DFT results

formula, space group, case, method, remark, result, observed
alpha-Ca, -, -, GGA-PBE, -, average DOS within approximately ±0.2 eV of the Fermi level 1.276 states/eV per atom; avg. Fermi velocity v_F 3.663 10⁵ m/s; free-carrier plasma energy averaged over all directions 4.154 eV; direction-averaged ρλ 11.86 10⁻¹⁶ Ω m², -
Os, #194, -, GGA-PBEsol, -, average DOS within approximately ±0.2 eV of the Fermi level 0.583 states/eV per atom; avg. Fermi velocity v_F 8.022 10⁵ m/s; arithmetic mean of the Voigt and Reuss shear moduli 280.4 GPa; E_Hill 694.9 GPa; elastic modulus C11 802.6 GPa; elastic modulus C12 253.0 GPa, "shear modulus = 275.2 GPa (single crystal, Hill average of measured single-crystal constants), Young's modulus = 620 GPa (hexagonal, 298 K), C11 = 749.5 GPa (single crystal, 300 K), C12 = 229.9 GPa (single crystal, 300 K)"
TaHfC2, P4/mmm, on the lattice of TaNbC2, WC, -, average DOS within approximately ±0.2 eV of the Fermi level 0.259 states/eV per atom; avg. Fermi velocity v_F 8.136 10⁵ m/s, -
MgAgBi, F-43m, -, DFT-LDA, -, average DOS within approximately ±0.2 eV of the Fermi level 0.207 states/eV per atom; avg. Fermi velocity v_F 8.518 10⁵ m/s, -
TaNbSi, #156, -, r²SCAN, -, average DOS within approximately ±0.2 eV of the Fermi level 0.427 states/eV per atom; avg. Fermi velocity v_F 5.408 10⁵ m/s; arithmetic mean of the Voigt and Reuss shear moduli 40.95 GPa; E_Hill 113.5 GPa; elastic modulus C11 215.1 GPa; elastic modulus C12 119.1 GPa, -
Ti2TaC3, P-3m1, -, r²SCAN, -, "average DOS within approximately ±0.2 eV of the Fermi level 0.240 states/eV per atom; free-carrier plasma energy averaged over all directions 5.427 eV; basal-plane Drude plasma energy ħω_p 5.320 eV; ħω_p,c 5.636 eV; direction-averaged ρλ 11.93 10⁻¹⁶ Ω m²; (ρλ)_ab 12.45 10⁻¹⁶ Ω m²", -
HfZr2C2N, #156, -, r²SCAN, -, average DOS within approximately ±0.2 eV of the Fermi level 0.160 states/eV per atom; arithmetic mean of the Voigt and Reuss shear moduli 187.1 GPa; E_Hill 447.1 GPa; elastic modulus C11 496.2 GPa; elastic modulus C12 121.1 GPa; elastic modulus C13 120.5 GPa, -
rock-salt TiC, #225, -, GGA-PBEsol, -, average DOS within approximately ±0.2 eV of the Fermi level 0.149 states/eV per atom; arithmetic mean of the Voigt and Reuss shear moduli 189.2 GPa; E_Hill 459.6 GPa; elastic modulus C11 559.0 GPa; elastic modulus C12 123.1 GPa; elastic modulus C44 172.2 GPa, "shear modulus = 186 GPa (face centered cubic), Young's modulus = 440 GPa, C11 = 513 GPa (single crystal, 298 K), C12 = 113 GPa, C44 = 178 GPa (halite, single crystal)"
antiperovskite La3InN, #221, -, GGA-PBEsol, -, average DOS within approximately ±0.2 eV of the Fermi level 0.491 states/eV per atom, -
ScMg, #221, lattice parameters set to ScAg values, GGA-PBEsol, -, average DOS within approximately ±0.2 eV of the Fermi level 1.150 states/eV per atom; avg. Fermi velocity v_F 3.029 10⁵ m/s; arithmetic mean of the Voigt and Reuss shear moduli 36.61 GPa; E_Hill 96.24 GPa; elastic modulus C11 104.1 GPa; elastic modulus C12 77.49 GPa, -
Ir2CS, #194, -, LDA (VWN), -, average DOS within approximately ±0.2 eV of the Fermi level 0.528 states/eV per atom, -
B2 HfRu, Pm-3m, -, GGA-PBE, -, average DOS within approximately ±0.2 eV of the Fermi level 0.215 states/eV per atom; avg. Fermi velocity v_F 6.617 10⁵ m/s; free-carrier plasma energy averaged over all directions 4.407 eV; direction-averaged ρλ 20.77 10⁻¹⁶ Ω m², -
Sn2CuIn, #187, -, r2SCAN+D3(BJ), -, average DOS within approximately ±0.2 eV of the Fermi level 0.394 states/eV per atom, -
hexagonal ReB2, -, under an applied pressure of 8 GPa, revPBE, -, average DOS within approximately ±0.2 eV of the Fermi level 0.207 states/eV per atom, -
MoP, P-6m2, -, DFT-LDA, -, "average DOS within approximately ±0.2 eV of the Fermi level 0.385 states/eV per atom; avg. Fermi velocity v_F 6.282 10⁵ m/s; free-carrier plasma energy averaged over all directions 5.553 eV; basal-plane Drude plasma energy ħω_p 5.257 eV; ħω_p,c 6.101 eV; direction-averaged ρλ 11.03 10⁻¹⁶ Ω m²", -
Ti2Ag, #139, -, r²SCAN, -, "average DOS within approximately ±0.2 eV of the Fermi level 0.587 states/eV per atom; avg. Fermi velocity v_F 3.716 10⁵ m/s; free-carrier plasma energy averaged over all directions 3.955 eV; basal-plane Drude plasma energy ħω_p 3.672 eV; ħω_p,c 4.467 eV; direction-averaged ρλ 14.80 10⁻¹⁶ Ω m²", -
B2 RuAl, Pm-3m, -2.25% biaxial strain in the (111) plane, GGA-PBEsol, -, "average DOS within approximately ±0.2 eV of the Fermi level 0.743 states/eV per atom; avg. Fermi velocity v_F 5.824 10⁵ m/s; free-carrier plasma energy averaged over all directions 8.091 eV; basal-plane Drude plasma energy ħω_p 8.167 eV; ħω_p,c 7.936 eV; direction-averaged ρλ 5.416 10⁻¹⁶ Ω m²", -
Ca2PdO3, Immm, on the lattice of Sr2PdO3, GGA-PBEsol, doubtful, average DOS within approximately ±0.2 eV of the Fermi level 0.127 states/eV per atom, -
L12 Pd3Lu, -, -, WC, -, average DOS within approximately ±0.2 eV of the Fermi level 0.637 states/eV per atom; avg. Fermi velocity v_F 3.900 10⁵ m/s, -
Y2C, R-3m, at 6 GPa, r²SCAN, -, "average DOS within approximately ±0.2 eV of the Fermi level 0.765 states/eV per atom; avg. Fermi velocity v_F 2.375 10⁵ m/s; free-carrier plasma energy averaged over all directions 2.494 eV; basal-plane Drude plasma energy ħω_p 2.780 eV; ħω_p,c 1.788 eV; direction-averaged ρλ 19.74 10⁻¹⁶ Ω m²", -
TiTaMoAl, P4mm, -, r²SCAN, -, average DOS within approximately ±0.2 eV of the Fermi level 0.482 states/eV per atom; arithmetic mean of the Voigt and Reuss shear moduli 80.04 GPa; E_Hill 207.2 GPa; elastic modulus C11 276.9 GPa; elastic modulus C12 125.7 GPa; elastic modulus C13 116.7 GPa, -
Au, Fm-3m, "+3% biaxial strain in the (110) plane, other dimensions held", PBE+SOC, -, average DOS within approximately ±0.2 eV of the Fermi level 0.305 states/eV per atom; avg. Fermi velocity v_F 12.74 10⁵ m/s, -
ScAu, Pm-3m, -, SCAN, -, average DOS within approximately ±0.2 eV of the Fermi level 0.553 states/eV per atom; avg. Fermi velocity v_F 6.842 10⁵ m/s, -
AgCd, Pm-3m, +1.2% uniaxial strain along [111], rev-vdW-DF2, -, average DOS within approximately ±0.2 eV of the Fermi level 0.250 states/eV per atom; avg. Fermi velocity v_F 15.65 10⁵ m/s, -
MoTiC2, #164, -, r²SCAN, -, average DOS within approximately ±0.2 eV of the Fermi level 0.403 states/eV per atom; avg. Fermi velocity v_F 3.508 10⁵ m/s, -
AlB2-type HfB2, P6/mmm, +3% shear strain between [1-100] and [11-20], DFT-LDA, -, average DOS within approximately ±0.2 eV of the Fermi level 0.097 states/eV per atom; E(ε) − E(0) 7.700 meV per atom; shearing stress 8.653 GPa, -
MoRu2Al, #123, lattice parameters set to TiRu2Al values, GGA-PBE, -, average DOS within approximately ±0.2 eV of the Fermi level 0.665 states/eV per atom; avg. Fermi velocity v_F 3.792 10⁵ m/s, -
Hf4CN2, #139, -, WC, -, average DOS within approximately ±0.2 eV of the Fermi level 0.469 states/eV per atom, -
Zr3WN4, #221, -, GGA-PBE, -, average DOS within approximately ±0.2 eV of the Fermi level 0.478 states/eV per atom, -
NiAs-type LaI, -, -, r²SCAN, -, average DOS within approximately ±0.2 eV of the Fermi level 0.480 states/eV per atom; avg. Fermi velocity v_F 3.752 10⁵ m/s; arithmetic mean of the Voigt and Reuss shear moduli 31.55 GPa; E_Hill 76.51 GPa; elastic modulus C11 77.93 GPa; elastic modulus C12 25.41 GPa, -
fluorite-type AuAl2, -, -, GGA-PBEsol, -, average DOS within approximately ±0.2 eV of the Fermi level 0.297 states/eV per atom; avg. Fermi velocity v_F 11.10 10⁵ m/s; arithmetic mean of the Voigt and Reuss shear moduli 41.49 GPa; E_Hill 111.2 GPa; elastic modulus C11 153.9 GPa; elastic modulus C12 96.12 GPa, -
rock-salt HfN, -, -, GGA-PBEsol, -, average DOS within approximately ±0.2 eV of the Fermi level 0.301 states/eV per atom; avg. Fermi velocity v_F 11.02 10⁵ m/s; free-carrier plasma energy averaged over all directions 9.298 eV; direction-averaged ρλ 6.530 10⁻¹⁶ Ω m², "HfN (Fm-3m): plasma energy = 8.09 eV (film, 295 K, Drude-Lorentz fit to published optical spectra)"